First-principles data

tetragonal ordered In0.2Al0.8Sb (I-4m2), (001) in-plane biaxial strain of -0.8% | DFT-r2SCAN | unit cell dimension a 4.385 Å | cell length c 31.48 Å | crystallographic density Dx 4.561 g cm⁻³ | average nearest-neighbor distance ⟨dNN⟩ 2.686 Å | minimum distance from Sb to its nearest neighbors 2.667 Å | maximum distance from Sb to its first-shell neighbors 2.797 Å
Nb3Ru (Fm-3m), at 5 GPa | DFT-r2SCAN | unit cell dimension a 6.384 Å | crystallographic density Dx 9.694 g cm⁻³ | average nearest-neighbor distance ⟨dNN⟩ 2.765 Å | minimum distance from Nb to its nearest neighbors 2.765 Å | maximum distance from Nb to its first-shell neighbors 2.765 Å | relative volume variation -2.182 %
tetragonal K4H3F (I4/mmm) | DFT-r2SCAN | unit cell dimension a 5.539 Å | cell length c 11.13 Å | crystallographic density Dx 1.735 g cm⁻³ | average nearest-neighbor distance ⟨dNN⟩ 2.728 Å
tetragonal PdNiGe (P4/nmm), uniaxially strained by +1% along [001] | DFT-r2SCAN | unit cell dimension a 3.597 Å | cell length c 6.276 Å | crystallographic density Dx 9.723 g cm⁻³ | average nearest-neighbor distance ⟨dNN⟩ 2.400 Å | minimum distance from Ni to its nearest neighbors 2.363 Å | maximum distance from Ni to its first-shell neighbors 2.543 Å; vs experiment: unstrained PdNiGe (PbFCl type, P4/nmm): a = 3.595, c = 6.272 Å (X-ray diffraction), density = 9.74 g/cm³ (X-ray density, X-ray diffraction)
Na2Pd3O4 (Immm), -2% uniaxial strain along [001] | DFT-HSE06 | unit cell dimension a 3.049 Å | length of lattice vector b 5.454 Å | cell length c 13.01 Å | crystallographic density Dx 6.589 g cm⁻³ | average nearest-neighbor distance ⟨dNN⟩ 2.101 Å | minimum distance from Na to its nearest neighbors 2.348 Å; vs experiment: unstrained Na2Pd3O4 (orthorhombic, Immm): density = 6.49 g/cm³ (X-ray density, X-ray diffraction)
rhombohedral Ba2OS (R-3m) | DFT-HSE06 | unit cell dimension a 4.191 Å | cell length c 20.84 Å | crystallographic density Dx 5.071 g cm⁻³ | average nearest-neighbor distance ⟨dNN⟩ 2.918 Å
trigonal Pd2AuInSn (P3m1) | DFT-r2SCAN | unit cell dimension a 4.458 Å | cell length c 5.617 Å | crystallographic density Dx 11.05 g cm⁻³ | average nearest-neighbor distance ⟨dNN⟩ 2.694 Å
PdPt2Bi2 (R-3m), -1% biaxial strain in the (0001) plane | DFT-r2SCAN | unit cell dimension a 4.157 Å | cell length c 21.24 Å | crystallographic density Dx 14.33 g cm⁻³ | average nearest-neighbor distance ⟨dNN⟩ 2.752 Å | minimum distance from Bi to its nearest neighbors 2.724 Å | maximum distance from Bi to its first-shell neighbors 2.872 Å
orthorhombic CaO2 (Cmcm) | DFT-PBEsol | unit cell dimension a 4.515 Å | length of lattice vector b 8.113 Å | cell length c 4.538 Å | crystallographic density Dx 2.880 g cm⁻³ | average nearest-neighbor distance ⟨dNN⟩ 1.777 Å; vs experiment: CaO2 (I4/mmm): density = 3.23 g/cm³
trigonal ordered Ga0.25Al0.75N (P3m1), uniaxially strained by +1.2% along [0001] | DFT-r2SCAN | unit cell dimension a 3.118 Å | cell length c 10.20 Å | crystallographic density Dx 3.998 g cm⁻³ | average nearest-neighbor distance ⟨dNN⟩ 1.903 Å | minimum distance from Ga to its nearest neighbors 1.928 Å | maximum distance from Ga to its first-shell neighbors 1.981 Å
tetragonal LaVO4 (I41/amd) | DFT-r2SCAN | unit cell dimension a 7.467 Å | cell length c 6.543 Å | crystallographic density Dx 4.621 g cm⁻³ | average nearest-neighbor distance ⟨dNN⟩ 1.838 Å | minimum distance from La to its nearest neighbors 2.474 Å | maximum distance from La to its first-shell neighbors 2.553 Å; vs experiment: a = 7.457, c = 6.548 Å (powder)
Ba4Tl3InAs4 (Cm) | DFT-PBEsol | unit cell dimension a 22.97 Å | length of lattice vector b 4.578 Å | cell length c 7.930 Å | crystallographic density Dx 6.693 g cm⁻³ | average nearest-neighbor distance ⟨dNN⟩ 2.998 Å | β (conventional cell) 110.2 °
Bi4O7 (P-1) | DFT-r2SCAN | unit cell dimension a 6.766 Å | length of lattice vector b 7.005 Å | cell length c 7.817 Å | crystallographic density Dx 9.158 g cm⁻³ | average nearest-neighbor distance ⟨dNN⟩ 2.131 Å | minimum distance from Bi to its nearest neighbors 2.061 Å; vs experiment: a = 6.725, b = 6.995, c = 7.796 Å (295 K, synchrotron and neutron powder diffraction, on the paper's own axes)
tetragonal InGaB2N4 (I-42m) | DFT-r2SCAN | unit cell dimension a 4.088 Å | cell length c 8.834 Å | crystallographic density Dx 5.899 g cm⁻³ | average nearest-neighbor distance ⟨dNN⟩ 1.750 Å | minimum distance from Ga to its nearest neighbors 1.939 Å | maximum distance from Ga to its first-shell neighbors 1.939 Å
trigonal ordered ZrS1.5Te0.5 (P3m1) | r²SCAN+rVV10 | unit cell dimension a 3.744 Å | cell length c 12.26 Å | crystallographic density Dx 4.532 g cm⁻³ | average nearest-neighbor distance ⟨dNN⟩ 2.621 Å
rhombohedral ordered In0.5Al0.5P (R3m), (11-20) in-plane biaxial strain of +1% | DFT-r2SCAN | unit cell dimension a 4.045 Å | cell length c 39.92 Å | crystallographic density Dx 3.619 g cm⁻³ | average nearest-neighbor distance ⟨dNN⟩ 2.438 Å | minimum distance from Al to its nearest neighbors 2.371 Å | maximum distance from Al to its first-shell neighbors 2.452 Å
RbMg4Sb3 (P4/mmm), at 4 GPa | DFT-HSE06 | unit cell dimension a 4.558 Å | cell length c 10.62 Å | crystallographic density Dx 4.124 g cm⁻³ | average nearest-neighbor distance ⟨dNN⟩ 2.908 Å | minimum distance from Sb to its nearest neighbors 2.766 Å | maximum distance from Sb to its first-shell neighbors 2.897 Å
monoclinic BiInSb2S6 (Cm), at p = 4 GPa | r²SCAN+D3(BJ) | unit cell dimension a 17.63 Å | length of lattice vector b 3.826 Å | cell length c 6.702 Å | crystallographic density Dx 5.623 g cm⁻³ | average nearest-neighbor distance ⟨dNN⟩ 2.599 Å | minimum distance from S to its nearest neighbors 2.496 Å
monoclinic Cs2K3NaH4F2 (C2) | DFT-r2SCAN | unit cell dimension a 6.534 Å | length of lattice vector b 13.51 Å | cell length c 6.540 Å | crystallographic density Dx 2.652 g cm⁻³ | average nearest-neighbor distance ⟨dNN⟩ 2.554 Å | β (conventional cell) 103.5 °
rhombohedral In3Te4 (R-3m), (0001) in-plane biaxial strain of -1% | rVV10 | unit cell dimension a 4.341 Å | cell length c 41.36 Å | crystallographic density Dx 6.308 g cm⁻³ | average nearest-neighbor distance ⟨dNN⟩ 2.995 Å | minimum distance from Te to its nearest neighbors 2.927 Å | maximum distance from Te to its first-shell neighbors 3.273 Å; vs experiment: unstrained In3Te4 (hR7, R-3m): a = 4.27, c = 40.9 Å
trigonal BaRhAsO6 (P312) | DFT-HSE06 | unit cell dimension a 5.046 Å | cell length c 5.768 Å | crystallographic density Dx 5.368 g cm⁻³ | average nearest-neighbor distance ⟨dNN⟩ 1.939 Å
reidite (ZrSiO4), at p = 15 GPa | DFT-r2SCAN | unit cell dimension a 4.668 Å | cell length c 10.28 Å | crystallographic density Dx 5.434 g cm⁻³ | average nearest-neighbor distance ⟨dNN⟩ 1.712 Å | minimum distance from Zr to its nearest neighbors 2.121 Å | maximum distance from Zr to its first-shell neighbors 2.212 Å; vs experiment: ZrSiO4 (scheelite type, I41/a) at ambient pressure: density = 5.19 g/cm³; ZrSiO4 (scheelite-type, I41/a): a = 4.73, c = 10.48 Å (high-pressure phase)
tetragonal Sc2PN (P4/mmm) | DFT-r2SCAN | unit cell dimension a 3.496 Å | cell length c 4.989 Å | crystallographic density Dx 3.674 g cm⁻³ | average nearest-neighbor distance ⟨dNN⟩ 2.472 Å | minimum distance from N to its nearest neighbors 2.472 Å | maximum distance from N to its first-shell neighbors 2.495 Å
MgHg2Te3 (Cm) | DFT-HSE06 | unit cell dimension a 7.993 Å | length of lattice vector b 13.84 Å | cell length c 4.630 Å | crystallographic density Dx 6.430 g cm⁻³ | average nearest-neighbor distance ⟨dNN⟩ 2.812 Å | mean Te–neighbor distance (4 nearest neighbors) 2.827 Å